ZrTiPt2Si4 in Amm2, 1 + 1 superlattice / vdW-DF2 (remark: doubtful: it includes the strain energy of another functional's geometry) / formation energy: -0.37 eV per atom
Al1 Ga1 V1 Zn1 in No. 119, 1 + 1 superlattice / DFT-r2SCAN / formation energy: -0.17 eV per atom
Co1 Ni2 Pd1 in No. 166 / vdW-DF-cx (remark: doubtful: it includes the strain energy of another functional's geometry) / formation energy: 0.06 eV per atom
Sc2Se3, sheet, two layers, parallel, Se over a deeper Se / DFT-r2SCAN / calculated band-gap energy: 1.76 eV
Sr2Fe2As2N in C2/m / PET-OMat-S (machine-learned potential) / bulk modulus K: 60 GPa
Hf1 Mg1 Zr1 in No. 11, 2 + 2 superlattice / DFT-PBEsol / bulk modulus K: 76 GPa
Ge2 Hf1 Ni2 Si2 Zr1 in No. 6, 2 + 2 superlattice / r2SCAN+rVV10 / density of states within about 0.4 eV of the Fermi energy: 0.585 states/eV per atom
Fe1 Mn1 P4 W2 in No. 164, 1 + 1 superlattice / DFT-r2SCAN / magnetic moment: 0.49 μB per atom
Co1 O2 Pt1 in No. 166 / DFT-HSE06 / calculated band-gap energy: 0.00 eV [lab value: band gap 0 eV (delafossite 3R, metallic, no gap)]
W2SiGe3 in Amm2 / DFT (LDA) / calculated band-gap energy: 0.00 eV
B2 NiMn / DFT-HSE06 / bulk modulus K: 139 GPa
Al1 Co2 Fe1 Ga1 Hf1 Ir2 in No. 6, 2 + 2 superlattice / HSEsol / calculated band-gap energy: 0.00 eV